Computed values

crystal & space group & method & incompressibility [GPa] & lab value \\
\hline
mullite-type PbAlO(BO$_3$) & - & r2SCAN & 86 & - \\
Y3Fe5O12 & Ia-3d & B3LYP & 156 & bulk modulus = 163.97 GPa (garnet, cubic, 293 K, adiabatic, from single-crystal elastic constants, ultrasonic pulse) \\
chlorargyrite (AgCl) & - & LAK & 46 & bulk modulus = 44 GPa (adiabatic) \\
Li2O & Fm-3m & LAK & 89 & bulk modulus = 82 GPa (300 K, from elastic constants by inelastic neutron scattering) \\
monazite NdPO$_4$ & - & r2SCAN+D3 & 130 & bulk modulus = 127 GPa (polycrystal) \\
NaMnF$_3$ & Pnma & rev-vdW-DF2 & 63 & - \\
hcp Tb & P6$_3$/mmc & revPBE & 37 & bulk modulus = 39.9 GPa (298 K, isothermal) \\
otavite (CdCO3) & R-3c & HSEsol & 111 & bulk modulus = 97 GPa (calcite structure, powder, 300 K, high-pressure energy-dispersive XRD) \\